| Crystal | Space group | Case | Method | Remark | Result | experiment |
|---|---|---|---|---|---|---|
| ordered As2Se1.5Te1.5 | Cm | -1% equibiaxial strain in (100) | HSE06+D3(BJ) | - | calculated energy gap 0.8 eV | unstrained As2Se1.5Te1.5 (alloy, amorphous): optical gap 0.94 eV (optical absorption edge) |
| CaZnGa3 | I-4m2 | - | hybrid DFT (HSE06) | without LO-TO splitting | highest Γ-point phonon frequency 245 cm⁻¹ | - |
| La2PtGe | Amm2 | - | rMS-RPBEl | - | V/N 26 Å^3/atom | - |
| ordered Cd0.2Zn0.8Se | R3m | - | hybrid DFT (HSE06) | - | calculated energy gap 1.9 eV | Cd0.2Zn0.8Se (alloy, zincblende, F-43m): band gap 2.37 eV (film, 300 K, spectroscopic ellipsometry) |